With DFT-r2SCAN, we obtain for monoclinic La2Y3LuO9 (Cm) (under biaxial strain of -3% in the (100) plane) (remark: doubtful) a hole mass (harmonic mean over directions) of 4.099 m_e.

Calculations on rhombohedral ScAlGa2N4 (R3m) (under biaxial strain of +1.6% in the (0001) plane) with PET-MAD-S 1.6 (machine-learned potential) yield an energy relative to the unstrained cell of 8.754 meV/atom and a mean in-plane stress, positive in tension of 8.957 GPa.

Calculations on cubic WNi2Al (Fm-3m) (under 12 GPa pressure) with EAM (force field) (remark: without LO-TO splitting) yield a highest zone-center phonon of 319 cm-1.

Calculations on MgZnGa (I-4m2) (on the lattice of MgCdGa) with DFT-PBEsol yield a density of states within about 0.2 eV of the Fermi level of 0.461 states/eV per atom and a mean Fermi velocity of 10.62 10⁵ m/s.

With PET-OMat-S (machine-learned potential), we obtain for orthorhombic ordered Sn0.25Si0.75O2 (Cmmm) (under biaxial strain of +1% in the (001) plane) a volume of 9.2 Å³/atom.

Calculations on monoclinic ordered Al2S1.5Se1.5 (P2/m) with PBE+D3(BJ) yield a density of 3.702 g/cm³, a mean distance to the nearest neighbour of 2.402 Å, a lattice constant a of 6.163 Å, a lattice constant b of 3.560 Å, a lattice constant c of 9.016 Å and a β of the conventional cell of 90.58 °.

With GFN1-xTB (tight binding), we obtain for R8 Ge a volume of 22.4 Å³/atom. Experiment gives Ge (Fd-3m) a volume of 22.63 Å³/atom (298 K, diffraction).

With DFT (LDA), we obtain for InBAs2 (P-4m2) (remark: without LO-TO splitting) a highest zone-center phonon of 584 cm-1.